{"formula": "WMoSe2Te2", "sg": "P21/m", "xc": "PBE+D3(BJ)", "mean atomic volume [Å3/atom]": 22.8}
{"formula": "FeCoB", "sg": "Fmmm, #69", "xc": "GGA-PBE", "mean atomic volume [Å3/atom]": 8.9}
{"formula": "2H-tin(IV) sulfide", "case": "uniaxial strain ε = -1% along [11-20]", "xc": "PBE+rVV10L", "mean atomic volume [Å3/atom]": 23.5}
{"formula": "L12 ZrAl3", "sg": "Pm-3m", "experimental value": "ZrAl3 (I4/mmm): volume 17.34 Å³/atom (diffraction)", "xc": "WC", "mean atomic volume [Å3/atom]": 16.9}